Simulation summary

L12 Pd₃Sn in Pm3̄m, neutral Sn-on-Pd antisite (Sn_Pd), 32-atom cell, Pd-rich / PBE / formation energy: 2.9 eV
tetragonal strontium aluminum tantalate in P4/mcc / SevenNet-l3i5 (machine-learned potential) / bulk modulus: 166 GPa
triclinic scandium aluminum gallium nitride Sc₈AlGaN₁₀ in P1̄ / HSE06 / calculated band gap: 1.4 eV
wurtzite AlN in P63mc, C substituting for N, under +2.4% of biaxial strain in the (0001) plane, 1 in 24 / PBEsol / net spin moment of the cell: 1 μB / largest spin moment on one atom: 0.327 μB
red mercuric iodide / LDA / calculated band gap: 1.0 eV [observed: band gap = 2.1 eV (red tetragonal, 300 K)]
hexagonal tungsten molybdenum selenide W₃MoSe₈ in P6̄m2, P incorporated on the Se sublattice (P_Se) (site 2 of 4), 1 in 32 / rVV10 / substitution energy: 1.0 eV
tetragonal nickel disilicide in I4/mcm, (100) face, 11.0 Å film / PBE (remark: doubtful: it includes the strain energy of another functional's geometry) / surface energy: 1.1 J/m2
monoclinic magnesium zinc oxide MgZn₂O₃ in P2₁, neutral Zn vacancy (V_Zn) (site 2 of 2), 24-atom cell / PBE / calculated widest gap near the Fermi level: 1.607 eV / calculated gap between filled and empty levels: 0.000 eV [observed: MgZn2O3 (alloy, P63mc): band gap = 3.99 eV (film, optical transmission)]
orthorhombic hafnium titanate in Pmn2₁, Sc incorporated on the Ti sublattice (Sc_Ti), 1 in 4 / r²SCAN / net spin moment of the cell: 1 μB / largest spin moment on one atom: 0.142 μB
In₂PSb, (11-20) film, about 9 Å thick ({110} on the underlying cubic axes) / revPBE+D3(BJ) / calculated band gap: 1.0 eV
orthorhombic As₂In₅P₂Sb in Imm2 / PBE / volume: 30 Å³/atom
hexagonal zirconium nitride in P6₃/mmc, (101̄0) face, 11.0 Å film / PET-MAD-S 1.6 (machine-learned potential) / surface energy: 1.8 J/m2